Compound & Space group & Case & Functional & Remark & Result & measured \\
\hline
TiNbWAl$_9$ & Fmm2 & - & PET-OMAD-S (machine-learned potential) & - & lowest optical phonon at the zone centre (negative if imaginary) 79.10 cm⁻¹ & - \\
NiSn & P6$_3$/mmc & on the lattice of AuSn & HSE & - & magnetic moment 0.10 μB per atom & - \\
wurtzite AlP & P6$_3$mc & at 0.5 GPa & DD-RSH-CAM & - & calculated band gap 2.74 eV & AlP (zincblende, F-43m) at ambient pressure: band gap 2.45 eV (298 K, indirect) \\
Rb$_4$PdPtSe$_4$ & C2/m & - & WC & doubtful: it includes the strain energy of another functional's geometry & energy of mixing from Rb2PdSe2 and Rb2PtSe2 in the Immm structure 1.545 meV/atom & - \\
rhombohedral Rb2InBiI6 & R-3 & -2.4% biaxial strain in the (11-20) plane & r²SCAN & - & energy relative to the unstrained cell 2.750 meV/atom; mean in-plane stress, positive in tension -0.395 GPa & - \\
HfNb2CN2 & I4mm & - & MACE-MPA-0 (machine-learned potential) & - & formation energy -1.17 eV per atom & - \\
Ba$_3$PtAu$_2$As$_3$ & R32 & - & PET-MAD-S 1.6 (machine-learned potential) & - & formation energy -1.09 eV per atom & - \\
InYScAl & F$\bar{4}$3m & - & HISS & - & calculated band gap 0.00 eV & - \\
MgLu2SiO6 & R-3 & - & r²SCAN+D3(BJ) & without LO-TO splitting & highest zone-center phonon 795 cm⁻¹ & - \\
YInCu$_2$O$_4$ & R$\bar{3}$m & 1 + 1 superlattice & GGA-PBEsol & - & volume 14.3 Å³ per atom & - \\
Cs$_2$Ag$_2$TiSe$_4$ & C222 & - & r²SCAN & without LO-TO splitting & highest zone-center phonon 326 cm⁻¹ & - \\
In$_3$Ga$_2$As$_2$Bi$_3$ & R3m & on the lattice of In3Ga2As2Sb3 & SevenNet-0 (machine-learned potential) & - & lowest optical phonon at the zone centre (negative if imaginary) 15.06 cm⁻¹ & - \\
ordered Ba$_{0.25}$Sr$_{0.75}$S$_{0.25}$Se$_{0.75}$ & Pmmm & - & r²SCAN & - & mean electronic relative permittivity 4.622; long-wavelength refractive index (mean over directions) 2.150 & - \\
ordered Na$_{0.5}$Li$_{0.5}$CuBr$_2$ & I222 & - & HSE & - & calculated smallest direct gap 4.142 eV & - \\
Sr$_2$BiSbO$_6$ & C2/m & - & r²SCAN & - & volume 14.8 Å³ per atom & - \\
Ag$_3$AsO$_4$ & R3c & on the lattice of Ag3PO4 & HSE & - & calculated band gap 1.40 eV & Ag3AsO4 (P-43n): optical gap 1.55 eV (from a Tauc plot for direct transitions, at an unstated temperature, by diffuse reflectance, on a powder) \\
As$_2$S$_2$Se & Pnnm & - & mBEEF & - & hole mass (harmonic mean over directions) 0.231 m_e & - \\
ordered Sn$_{0.125}$Si$_{0.875}$ & Pmm2 & on the lattice of GeSi7 & HSE & - & calculated band gap 0.72 eV & - \\
Sc$_2$SnS$_4$ & C2/m & - & r²SCAN & - & density 3.398 g/cm³; mean distance to the nearest neighbour 2.587 Å; lattice constant a 14.82 Å; lattice constant b 3.776 Å; lattice constant c 6.453 Å; β of the conventional cell 114.2 ° & - \\
ScAgPtZn & F$\bar{4}$3m & - & HSE & - & bulk modulus 122 GPa & - \\
MgScAlO$_4$ & Imma & - & r²SCAN & - & volume 10.7 Å³ per atom & - \\
PtSiO$_3$ & C2/m & - & GGA-PBEsol & doubtful & hole mass (harmonic mean over directions) 2.592 m_e & - \\
NaAlSe$_2$ & C2/c & - & GGA-PBEsol & - & calculated band gap 2.50 eV & - \\
Sn$_3$PtS$_4$Se$_2$Te$_2$ & P1 & - & rev-vdW-DF2 & - & volume 25.3 Å³ per atom & - \\